r2SCAN+rVV10 gives ZrB12 (space group Fm-3m) a formation enthalpy of -0.23 eV per atom.
r2SCAN0 gives orthorhombic CsYHgSe$_{3}$ (space group Cmcm) a formation enthalpy of -1.56 eV per atom.
GGA-PBE predicts that orthorhombic CsTmCdTe$_{3}$ (space group Cmcm) has a formation enthalpy of -1.07 eV per atom.
r²SCAN predicts that Ti5Si3 (space group P63/mcm) has a formation enthalpy of -0.80 eV per atom. As measured, it has a formation enthalpy of -592 kJ/mol (high-temperature direct synthesis calorimetry).
HSE06 predicts that triclinic Hg$_{7}$InS$_{6}$Cl$_{5}$ (space group P-1) has a formation enthalpy of -0.56 eV per atom.
HSE06, corrected for spin-orbit coupling gives demicheleite-(Cl) (BiSCl) (remark: it relaxed far from the starting structure) a formation enthalpy of -0.57 eV per atom. As measured, BiSCl (Pnma) has a formation enthalpy of -207.5 kJ/mol (powder, 298 K, decomposition pressure measurements).
GGA-PBE predicts that Y$_{3}$Sc$_{2}$Al$_{3}$O$_{12}$ garnet has a formation enthalpy of -3.39 eV per atom.
PBE0 predicts that hexagonal Sc$_{5}$Ga$_{3}$ (space group P6$_{3}$/mcm) has a formation enthalpy of -0.58 eV per atom. As measured, it has a formation enthalpy of -475.2 kJ/mol (powder, 298 K, direct synthesis calorimetry).
LDA predicts that Cs2SnP2Se6 (space group P21/c) has a formation enthalpy of -0.60 eV per atom.
r2SCAN+rVV10 gives tetragonal LaOCl (space group P4/nmm) a formation enthalpy of -3.58 eV per atom. Experiment gives it a formation enthalpy of -993.7 kJ/mol (powder, 298 K).
BLYP predicts that NaCl-type BaTe has a formation enthalpy of -1.94 eV per atom. Experiment gives BaTe (Fm-3m) a formation enthalpy of -64.4 kcal/mol (298 K).
r2SCAN0 predicts that cubic CsSnCl$_{3}$ has a formation enthalpy of -1.61 eV per atom.
vdW-DF2 gives chalcopyrite CuGaS$_{2}$ (space group I-42d) a formation enthalpy of -0.64 eV per atom.
BEEF-vdW gives orthorhombic CsHoZnTe$_{3}$ (space group Cmcm) a formation enthalpy of -1.11 eV per atom.
BEEF-vdW gives tetragonal KAg$_{2}$SbS$_{4}$ (space group I-42m) a formation enthalpy of -0.42 eV per atom.
r2SCAN+D4 gives B11 TiAu (space group P4/nmm) a formation enthalpy of -0.47 eV per atom.
r2SCAN+D4 predicts that orthorhombic Ag$_{2}$WO$_{4}$ (space group Pnn2) has a formation enthalpy of -1.43 eV per atom. Experimentally, Ag2WO4 (phase not stated) has a formation enthalpy of -221.2 kcal/mol, or -1.37 eV/atom (298 K).
PBE+D3 predicts that orthorhombic CsCu$_{2}$I$_{3}$ (space group Cmcm) has a formation enthalpy of -0.57 eV per atom.
r²SCAN gives L12 YPd3 (space group Pm-3m) a formation enthalpy of -0.89 eV per atom. Experiment gives it a formation enthalpy of -316 kJ/mol, or -0.8188 eV/atom (direct synthesis calorimetry).
revPBE gives Sc5Ge3 (space group P63/mcm) a formation enthalpy of -0.82 eV per atom.
PBE+D3 gives Cs3As (space group P63cm) a formation enthalpy of -0.30 eV per atom.
optB86b-vdW gives trigonal Cs$_{3}$Sb$_{2}$Br$_{9}$ (space group P-3m1) a formation enthalpy of -1.24 eV per atom.
RPBE predicts that C15 HfZn$_{2}$ has a formation enthalpy of -0.20 eV per atom.
RPA gives orthorhombic Sb$_{2}$Se$_{3}$ (space group Pnma) (lattice parameters and atomic positions from r2SCAN+rVV10) a formation enthalpy of -0.27 eV per atom. Experiment gives it a formation enthalpy of -128 kJ/mol (at 298.15 K, by direct synthesis calorimetry).
LDA gives hercynite (FeAl$_{2}$O$_{4}$) a formation enthalpy of -2.67 eV per atom. As measured, it has a formation enthalpy of -1951 kJ/mol (298.15 K, assessed experimental thermochemistry).
AM05 gives MnB4 (space group P21/c) a formation enthalpy of -0.35 eV per atom.
GGA-PBEsol predicts that rhombohedral B4C (space group R-3m) has a formation enthalpy of -0.03 eV per atom. As measured, it has a formation enthalpy of -17.1 kcal/mol, or -0.148 eV/atom (298 K).
MACE-MPA-0 (a learned potential that was trained on PBE), at its own relaxed structure and not DFT's gives TaMn$_{2}$ Laves phase a formation enthalpy of -0.23 eV per atom. Experimentally, TaMn2 (P63/mmc) has a formation enthalpy of -43.51 kJ/mol (C14 Laves, MgZn2-type, high-temperature direct synthesis calorimetry).
vdW-DF2 predicts that zircon-type YbVO$_{4}$ has a formation enthalpy of -3.06 eV per atom.
GGA-PBE predicts that Laves phase CsBi2 (space group Fd-3m) has a formation enthalpy of -0.29 eV per atom.
B3LYP predicts that Cs$_{2}$SnI$_{6}$ double perovskite has a formation enthalpy of -1.01 eV per atom.
r2SCAN+D4 gives B2 ScAg (space group Pm-3m) a formation enthalpy of -0.26 eV per atom. In the lab, it shows a formation enthalpy of -52.5 kJ/mol.